DFT results

[LDA] MoSeTe [P3̄m1], 2D slab, 5L (remark: doubtful): CBM depth below vacuum = 4.03 eV
[PBEsol] Sc2O3 [R-3c]: ΔHf = -3.63 eV/atom [experiment: Sc2O3 (Ia-3): formation enthalpy = -455.4 kcal/mol (298 K)]
[PBEsol] MnFeCoNi₅ [P4/mmm], neutral Ni monovacancy (next to 2 Co, 2 Fe, 2 Mn and 6 Ni), 32-atom simulation cell: electronic DOS in a window of about ±0.4 eV centered on the Fermi energy = 0.962 states/eV per atom, spin polarization near EF = -17.45 %, total spin moment ms of the cell = 40.92 Bohr magnetons, largest atomic spin magnetic moment = 3.126 Bohr magnetons
[PBEsol] AsP, sheet: E_vac − E_VBM = 4.54 eV
[r2SCAN] Ca₂P [R3̄m], (101̄1) slab, d_slab = 3.5 Å: electron work function = 2.95 eV
[PBE] ZrSnSe4 [Imma], (110) surface, 10.9 Å film: computed band gap = 0.62 eV
[PBE] corundum-type In₂S₃, (101̄1) slab, d_slab = 8.2 Å: E_vac − E_VBM = 6.73 eV
[HSE06] valentinite (Sb₂O₃): computed smallest direct gap = 2.822 eV [experiment: band gap = 3.32 eV (powder, UV-Vis diffuse reflectance)]